| crystal | space group | case | experimental value | theory | volume [Å3/atom] |
|---|---|---|---|---|---|
| C2F6S2Se6Zn | R-3, No. 148 | - | - | r2SCAN+D3(BJ) | 20 |
| C2H6Cl5TaS | Cmc2_1, No. 36 | - | - | rVV10 | 17 |
| CaAg2Si2 | I4/mmm | - | - | r2SCAN+rVV10 | 19 |
| Ag2BaMnS4 | I222, No. 23 | - | - | r2SCAN meta-GGA | 23 |
| HgLi2S3SeSi | Cm, No. 8 | Cm order with 50% unlike pairs | - | HSE06 hybrid DFT | 22 |
| GaGeY | P6_3/mmc, No. 194 | - | - | r2SCAN meta-GGA | 21 |
| Ni2Si2Zr | I4/mmm, No. 139 | -2% biaxial strain in the (100) plane | unstrained Ni2Si2Zr (I4/mmm): volume 13.61 Å³/atom (diffraction) | r2SCAN meta-GGA | 13 |
| AsS | C2/c | at 6 GPa | AsS (C2/c) at ambient pressure: volume 25.08 Å³/atom (diffraction) | HSE06+D3 | 20 |
| FeGeSc | I4/mmm, No. 139 | no spin | - | r2SCAN meta-GGA | 16 |
| TiCu5 | F-43m | +1.5% uniaxial strain along [110] | - | BEEF-vdW | 13 |
| Ag5MgZn2 | I4/mmm, No. 139 | - | - | r2SCAN meta-GGA | 17 |
| BaPtO3 | P63/mmc | - | - | TPSS | 15 |
| W3B4 | Immm | - | - | MACE-MPA-0 (machine-learned potential) | 10 |
| β-GaS | P63/mmc | - | volume 21.57 Å³/atom (diffraction) | PET-MAD-S 1.6+D3(BJ) (machine-learned potential) | 21 |
| antimony telluride | R-3c, No. 167 | - | Sb2Te3 (R-3m): volume 31.24 Å³/atom (diffraction) | MACE-MPA-0 (machine-learned potential) | 36 |
| calcium zirconium selenide | Pnma, No. 62 | - | - | DFT (PBEsol) | 24 |
| NaBrF2 | R-3m | at 15 GPa | - | HSE06 hybrid DFT | 14 |
| Bi3Mo4N12Y | C2, No. 5 | - | - | DFT (PBEsol) | 15 |
| Cd2SeTe3Zn2 | P-4m2, No. 115 | - | - | HSE06 hybrid DFT | 30 |
| Sc2PSe | Pmmn | - | - | r2SCAN meta-GGA | 20 |
| L10 CoPt | P4/mmm, No. 123 | +4.5% biaxial strain in the (001) plane | unstrained CoPt (P4/mmm): volume 13.34 Å³/atom (diffraction) | DFT (PBEsol) | 13 |
| InAl3BN5 | Cm | - | - | r2SCAN meta-GGA | 10 |
| AgIn4Ni2 | R-3m, No. 166 | - | - | DFT (PBEsol) | 19 |
| Al5LuNi2 | Immm, No. 71 | - | - | MACE-MPA-0 (machine-learned potential) | 16 |
| AsCa4K4P3 | Pmm2, No. 25 | - | - | r2SCAN meta-GGA | 32 |
| AuGeInS2Se2 | C2, No. 5 | +0.8% uniaxial strain along [100] | - | PET-OMat-S (machine-learned potential) | 26 |
| CCr2La2Si2 | I4/mmm, No. 139 | at 6 GPa | - | vdW-DF3-opt2 | 17 |
| Ge2SnSSe2 | P-3m1 | - | - | mBEEF | 23 |
| GaMn2O6V | R3, No. 146 | -0.8% biaxial strain in the (0001) plane | - | DFT (PBEsol) | 10 |
| CdHgSSe | P3m1, No. 156 | -1.6% biaxial strain in the (0001) plane | - | Stillinger-Weber (force field) | 26 |
| Al4SiSnTe2 | I-4, No. 82 | +2% biaxial strain in the (001) plane | - | r2SCAN meta-GGA | 29 |
| NpSi3 | P4/mmm | +0.8% biaxial strain in the (001) plane | - | HSE06 hybrid DFT | 17 |